Calculated properties

Formula  Symmetry  Method  Result  measured
hexagonal Sn$_{4}$Pb$_{2}$V$_{6}$Gd  P6/mmm, No. 191  PBE+U  net moment 0.53 μB/atom  -
tetragonal Tl$_{2}$Zn$_{3}$CrSe$_{4}$  P-4m2, No. 115  LDA  net moment 0.40 μB/atom  -
4H-metallic silver  -  GGA-PBE  density of states at the Fermi level 0.262 states/eV per atom  -
rock-salt hafnium(III) nitride  -  r²SCAN  volume 11.5 Å³/atom  volume = 11.53 Å³/atom (diffraction)